DFT results

rev-vdW-DF2 predicts that SrMgH₄ [Cmc2₁] has a net magnetic moment μ of 0.00 Bohr magnetons per atom.
r²SCAN predicts that KAgF₂ [R3̄m] has a net magnetic moment μ of 0.00 Bohr magnetons per atom.
r²SCAN gives beta-LiPb a net magnetic moment μ of 0.00 Bohr magnetons per atom.
GGA-PBEsol gives ThCuSb₂ [P4/nmm] a net magnetic moment μ of 0.00 Bohr magnetons per atom.
r²SCAN predicts that plutonium monosulphide [R3̄m] has a net magnetic moment μ of 0.00 Bohr magnetons per atom.
BEEF-vdW predicts that AcIrGaSn₂ [P4/nmm] has a net magnetic moment μ of 0.00 Bohr magnetons per atom.
GGA-PBE gives LiLa₃ [Pm3̄m] a net magnetic moment μ of 0.00 Bohr magnetons per atom.
r²SCAN predicts that LaOS [Cmce] has a net magnetic moment μ of 0.00 Bohr magnetons per atom.
r²SCAN predicts that LiAlTe2 [I-42d] has a net magnetic moment μ of 0.00 Bohr magnetons per atom.
r²SCAN predicts that BaSiO3 [P212121] has a net magnetic moment μ of 0.00 Bohr magnetons per atom.
r²SCAN predicts that ZrAsS [Immm] has a net magnetic moment μ of 0.00 Bohr magnetons per atom.
GGA-PBEsol predicts that ZrSnS₃ [Pnma] has a net magnetic moment μ of 0.00 Bohr magnetons per atom.
r²SCAN predicts that potassium metastannate [Pnma] has a net magnetic moment μ of 0.00 Bohr magnetons per atom.
r²SCAN+rVV10 gives δ-NiIn a net magnetic moment μ of 0.00 Bohr magnetons per atom.
r²SCAN+rVV10 predicts that TiAuSn [F4̄3m] has a net magnetic moment μ of 0.32 Bohr magnetons per atom.
In the lab, VAu4 (I4/m) shows a saturation moment per atom of 0.2013 μB (pulsed-field magnetization). r²SCAN gives VAu4 [I4/m] a net magnetic moment μ of 0.00 Bohr magnetons per atom.
r²SCAN gives Sn(SO3)(SO4) [P3] a net magnetic moment μ of 0.00 Bohr magnetons per atom.
r²SCAN+rVV10 predicts that Cs₂Mg₂(SO₄)₃ [P2₁3] has a net magnetic moment μ of 0.00 Bohr magnetons per atom.
r²SCAN predicts that LiCuO2 [I41/amd] has a net magnetic moment μ of 0.00 Bohr magnetons per atom.
r²SCAN+rVV10 gives SrPb(BO₃)₂ [R3̄] a net magnetic moment μ of 0.00 Bohr magnetons per atom.
r²SCAN+rVV10 predicts that HgZn₂F₆ [Pnma] has a net magnetic moment μ of 0.00 Bohr magnetons per atom.
r²SCAN predicts that YNi2Si3 [I4/mmm] has a net magnetic moment μ of 0.00 Bohr magnetons per atom.
r²SCAN+rVV10 predicts that Ag2Cd3Cl8 [R-3m] has a net magnetic moment μ of 0.00 Bohr magnetons per atom.
GGA-PBEsol predicts that CaScGe₂ [P2₁/m] has a net magnetic moment μ of 0.00 Bohr magnetons per atom.
r²SCAN predicts that LaCuBeAs2 [P3m1] has a net magnetic moment μ of 0.00 Bohr magnetons per atom.
r²SCAN+rVV10 predicts that LiGeBr₃ [R3̄] has a net magnetic moment μ of 0.00 Bohr magnetons per atom.
r²SCAN+rVV10 gives LaCBr [C2/m] a net magnetic moment μ of 0.00 Bohr magnetons per atom.
r²SCAN+rVV10 gives CuHg2AlTe4 [I-42m] a net magnetic moment μ of 0.00 Bohr magnetons per atom.
r²SCAN gives Mg₂Au₃TaO₆ [C2/m] a net magnetic moment μ of 0.00 Bohr magnetons per atom.
r²SCAN gives IrPS [P2₁/c] a net magnetic moment μ of 0.00 Bohr magnetons per atom.
r²SCAN gives Y3Ni2PdTl3 [Cmcm] a net magnetic moment μ of 0.00 Bohr magnetons per atom.
r²SCAN+D4 gives bismuth orthoarsenate [I4₁/amd] a net magnetic moment μ of 0.00 Bohr magnetons per atom.